Formula  Space group  System  Functional  Remark  Result  observed
ZnIn$_{2}$SnP$_{4}$  I$\bar{4}$2m  -  HSE06+D3  -  E$_{f}$ -0.3 eV/atom  -
BaAuO$_{2}$  C2/m  -  r2SCANh  -  optical permittivity ε$_{opt}$ 5.04; lowest optical phonon frequency ω$_{opt}$(Γ) 47 cm-1; maximum phonon frequency ω$_{max}$ at Γ (with NAC) 654 cm-1  -
Sn2S  Cmcm  -  optB86b-vdW  -  E$_{f}$ -0.1 eV/atom  -
Ba3ZnON2  P4/mmm  -  DD-r2SCANH with spin-orbit coupling  -  computed VBM–CBM gap 1.6 eV  -
MnCr$_{2}$O$_{8}$  Pnnm  -  r2SCAN+U  -  atomic volume 13 Å³ per atom  -
inverse spinel Zn2SnO4  Imma  -  HSE06, with r2SCAN's spin-orbit correction  -  computed photodiode band gap 2.82 eV  -
Zn$_{2}$SnS$_{4}$  I$\bar{4}$2m  -  Boltzmann equation in r2SCAN  -  wave-like tunneling fraction of the lattice thermal conductivity at 300 K from the Boltzmann transport equation with r2SCAN 0.67 %; anisotropy factor κ$_{lat}$(max)/κ$_{lat}$(min) at T = 300 K from the BTE with the r2SCAN meta-GGA 1.55; lattice thermal conductivity along the least conductive direction at 300 K (r2SCAN) 8.50 W/m·K; average phonon broadening relative to mode frequency at 300 K from the BTE with the r2SCAN functional 1.16 %; average lattice thermal conductivity at 300 K from the Boltzmann transport equation with r2SCAN 10.00 W/m·K  -
MgRu$_{2}$O$_{6}$  P4$_{2}$/mnm  -  r2SCAN meta-GGA  -  modulus of rigidity 86 GPa; Young modulus 227 GPa  -
Ga$_{4}$Se$_{3}$S  P6$_{3}$mc  -  G0W0 from r2SCAN  -  onset energy of fast electron-initiated impact ionization (G0W0) 5.9 eV; computed G0W0 quasiparticle gap used in the ionisation rate calculation 2.37 eV; onset of fast hole impact ionization (II) in one-shot GW 5.8 eV; G0W0 electron lifetime at 15 eV above the CBM 0.55 fs  -
BaBiSe$_{3}$  P2$_{1}$2$_{1}$2$_{1}$  -  r2SCAN meta-GGA  -  atomic volume 31 Å³ per atom  volume = 30.14 Å³/atom (diffraction)
InSbTe  Pnma  -  G0W0 from r2SCAN  -  N$_{v}$*K* (electrons, G_0W_0) 2.4; m$_{e}$* (G0W0, lightest direction) 0.12 m_e; G₀W₀ conduction-band effective mass in the heavy-mass direction 1.60 m_e; assured N$_{v}$*K* for electrons from one-shot GW 2.4; assured electron density-of-states effective mass (G0W0) 0.52 m_e  -
ZrNb$_{2}$C$_{2}$  Immm  -  r2SCAN meta-GGA  -  root mean square Fermi velocity 5.56 10⁵ m/s; ω$_{p}$,a 4.85 eV; b-axis plasma frequency 4.44 eV; ω$_{p}$,c 2.50 eV  -
Na$_{3}$HfNbSi$_{3}$O$_{12}$  Cc  -  HSE06 hybrid DFT  -  computed direct band gap 4.86 eV; computed band gap including spin-orbit coupling 4.81 eV; calculated density 3.90 g/cc; energy relative to competing phases 26 meV per atom  -
Ag2MgSiTe4  I-4, No. 82  temperature: 300, mass of: Ag, mass: 24.3  Boltzmann equation in r2SCAN+rVV10, with Ag's mass set to 24.3  -  relative coherence contribution to the lattice thermal conductivity at 300 K (BTE, r2SCAN, one element's mass changed) 4.31 %; four-phonon contribution to the total scattering rate of heat-carrying phonons at 300 K with one element's mass modified (BTE, r2SCAN) 28.7 %; phonon mean free path at 50% cumulative lattice thermal conductivity at 300 K (BTE, r2SCAN, one element's mass changed) 31.7 nm; lattice thermal conductivity along the a axis at 300 K from the Boltzmann transport equation in r2SCAN with the atomic mass of one element changed 1.72 W/m·K; κ$_{l}$,b (300 K, BTE, r2SCAN, mass substitution on one element) 1.72 W/m·K; r²SCAN Boltzmann transport lattice thermal conductivity κ$_{lat}$ along c at 300 K with an artificial mass for one element 1.88 W/m·K  -
beta-FeB  Pnma  (210) surface  r2SCAN meta-GGA  -  work function φ 5.0 eV  FeB (Pnma): work function = 3.6 eV
MgZn$_{3}$Te$_{4}$  I$\bar{4}$2m  -  r2SCAN meta-GGA  -  κ$_{lat}$ along the a axis at 300 K from the phonon Boltzmann equation in r2SCAN 12.74 W/m·K; b-axis lattice thermal conductivity at 300 K from the Boltzmann transport equation with r2SCAN 12.74 W/m·K; r2SCAN BTE lattice thermal conductivity along c at 300 K 12.01 W/m·K; Λ at κ$_{cum}$/κ$_{L}$ = 0.5 (r2SCAN phonon BTE, 300 K) 405.0 nm; isotopically pure average lattice thermal conductivity at 300 K (r2SCAN, BTE) 12.85 W/m·K; four-phonon scattering rate of heat-carrying phonons normalized to their total rate at 300 K (Boltzmann equation, r2SCAN functional) 19.0 %  -
Sc$_{4}$TiN$_{4}$  I4/m  -  r2SCAN meta-GGA  -  line resistivity at 8 nm linewidth and 300 K (square cross-section, r2SCAN with any spin-orbit coupling correction) 50.3 μΩ·cm; τ$_{Drude}$ (300 K, r2SCAN, SOC-corrected where applicable) 16.4 fs; Ziman resistivity ρ$_{e}$-ph at T = 77 K 1.21 μΩ·cm; ħω_p (r2SCAN, incl. any SOC correction) 3.12 eV; d ln ρ$_{e}$-ph/dT at T = 300 K (r2SCAN, SOC-corrected where applicable) 0.494 % per K; maximum-to-minimum directional resistivity ratio from r2SCAN with any spin-orbit coupling correction 1.76  -
Y$_{4}$As$_{3}$S  I4/mmm  -  r2SCAN+rVV10, from the Fermi surface  -  directionally averaged Drude plasma energy 3.86 eV  -
wurtzite CdTe  P6$_{3}$mc  -  r2SCAN+rVV10  -  computed direct band gap 1.23 eV  CdTe (P63mc): band gap = 1.47 eV (film, UV-Vis absorption)
Tm$_{3}$Pd$_{4}$Ge$_{4}$  Immm  -  r2SCAN, for the best-conducting or the mean polarisation  above a zero of ε1 at 0.99 eV that is too damped to count  lowest plasmon energy for the most conductive or the average polarisation 15.75 eV  -
CdSi$_{2}$O$_{5}$  Pbam  -  r2SCAN meta-GGA  -  magnetic moment per atom 0.0 μ_B/atom  -
Cd2Zn2TeSe3  C2  -  r2SCAN meta-GGA  -  computed Kane parameter E$_{p}$ for the transition across the lowest direct bandgap 3.76 eV  -
Cs2Zn3S4  Ibam  temperature: 300  Boltzmann equation in PET-MAD, on a structure that the potential relaxed and DFT didn't  -  κ$_{C}$/(κ$_{P}$ + κ$_{C}$) at 300 K (phonon BTE, ML potential) 12.96 %; fractional four-phonon scattering rate Γ$_{4}$/Γ$_{tot}$ of heat-carrying phonons at 300 K from the Boltzmann transport equation (BTE) using an ML interatomic potential 14.0 %; MFP below which phonons contribute 50% of κ$_{lat}$ at 300 K (ML potential, BTE) 14.7 nm; 300 K lattice thermal conductivity (LTC) along a from the Peierls–Boltzmann equation using a machine-learned potential 1.42 W/m·K; b-axis lattice thermal conductivity at 300 K (machine-learned interatomic potential, phonon BTE) 1.24 W/m·K; c-axis lattice thermal conductivity at 300 K from the Boltzmann transport equation with a machine-learned potential 0.91 W/m·K  -
La$_{2}$Pd$_{15}$In$_{2}$  R$\bar{3}$m  -  r2SCAN meta-GGA  -  atomic volume 18 Å³ per atom  -
Sr3SbBO3  P63/mmc  temperature: 300  HSE06 hybrid DFT  -  largest eigenvalue of the κ$_{l}$ tensor at 300 K (HSE06 + BTE) 2.58 W/m·K; average isotopically pure lattice thermal conductivity at 300 K (BTE, HSE06) 2.63 W/m·K; four-phonon scattering fraction for heat-carrying phonons at 300 K (BTE, HSE06) 8.5 %; phonon mean free path at 50% cumulative lattice thermal conductivity at 300 K (BTE, HSE06) 20.4 nm; lattice thermal conductivity κ$_{a}$ at 300 K (Boltzmann transport, HSE06 hybrid functional) 2.58 W/m·K; HSE06-BTE κ$_{l}$ ∥ b at 300 K 2.58 W/m·K  -
Dy$_{5}$Co$_{2}$Au  I4/mcm  -  r2SCAN meta-GGA  4f levels left out  computed VBM–CBM gap 0.0 eV  -
Zr$_{2}$RhCu (10$\bar{1}$) surface  P2$_{1}$/m  -  r2SCAN+rVV10  -  work function φ 3.7 eV  -
SbPO$_{4}$  P2$_{1}$/m  -  AMSET without the carriers' screening of phonons (r2SCAN's bands fitted to HSE06's, with spin-orbit coupling)  -  p-type carrier mobility at 600 K computed with AMSET 3 cm²/Vs; peak thermoelectric power factor (PF) for holes calculated with AMSET at 600 K 2.9 μW/(cm K²); S (AMSET, p = 10¹⁹ cm⁻³, T = 600 K) 421 μV K⁻¹; ZT_max (p-type, T = 600 K, κ$_{ph}$ assumed) 0.15; hole mobility μ$_{h}$ at 600 K along the second-highest-mobility axis (AMSET) 4 cm²/Vs; inverse hole lifetime due to polar phonons in the impurity-free crystal at 600 K 526.6 per ps  -
Bi$_{3}$In$_{5}$O$_{12}$  Ia$\bar{3}$d  -  HSE06 hybrid DFT  -  computed VBM–CBM gap 3.6 eV  -
MnFeSi$_{2}$  P2$_{1}$  -  OFR2  -  calculated density 6.34 g/cc; electronic density of states at the Fermi level N(E$_{F}$) 0.49 per eV per atom  -
Pb$_{3}$Sb$_{8}$  R$\bar{3}$m  -  r2SCAN+rVV10  -  incompressibility 40 GPa  -
La$_{2}$Zn$_{5}$Ga$_{3}$  Ibam  -  r2SCAN meta-GGA  -  magnetic moment per atom 0.0 μ_B/atom  -